DFT results

BeO₂Sr [Cmce] by r2SCAN meta-GGA => formation energy -3.0 eV per atom
tricopper silicide [Pm3̄m] by r2SCAN meta-GGA => formation energy 0.0 eV per atom [measured: Cu3Si (phase not stated): formation enthalpy -0.0352 eV/atom]
As₆Ba₃Cr₄Mn₂ [Immm] by DFT (PBE) => volume 22 Å³ per atom
FeLiNbO₄ [Cm] by r2SCAN+U => volume 11 Å³ per atom
beta-aluminum titanate by r2SCAN meta-GGA => density 3.72 g/cm³, energy above competing phases 22 meV/atom, cohesive energy 6.55 eV/atom [measured: density 3.7 g/cm³]
BeP₂Si [I4̄2d] by r2SCAN with spin-orbit coupling => split-off energy of the valence edge in r2SCAN 0.058 eV, spin splitting at the valence edge in r2SCAN 0.000 meV, spin splitting at the conduction edge in r2SCAN 0.000 meV, Rashba coefficient of the conduction edge in r2SCAN 0.01 eV Å, valley splitting of the valence edge in r2SCAN 0.000 meV
rock-salt tin selenide [Fm3̄m] by vdW-DF-cx => net magnetic moment 0.0 μB per atom
Lu3RhO6 [R-3] by r2SCAN+rVV10 => formation energy -3.2 eV per atom
LiAlSiI8 [P213] by HSE06 hybrid DFT => calculated band gap 3.6 eV
F₂OTc [I4/mcm] by r2SCAN+rVV10 => formation energy -2.0 eV per atom
GeNaPPd₃ [Imm2] by r2SCAN meta-GGA => net magnetic moment 0.0 μB per atom
Mn4OF6 [P42/nmc] by r2SCAN+U => largest atomic moment 4.18 μB, magnetisation 0.00 T, lead of parallel spins over the best other order -26 meV per magnetic atom
Mg2AlSbO6 [R3] by HSE06 hybrid DFT => calculated band gap 5.5 eV
cobalt chloride [Fd3̄m] by HSE06 hybrid DFT => calculated band gap 3.8 eV [measured: CoCl2 (R-3m): optical gap 3.35 eV (single crystal, charge-transfer absorption edge)]
strontium oxide [P6₃/mmc] by r2SCAN meta-GGA => density 5.04 g/cm³, energy above competing phases 48 meV/atom, cohesive energy 5.25 eV/atom [measured: SrO (Fm-3m): density 5.04 g/cm³, cohesive energy 5.205 eV per atom]
F₅IPb₃ [Amm2] by optB86b-vdW => calculated least direct gap 2.83 eV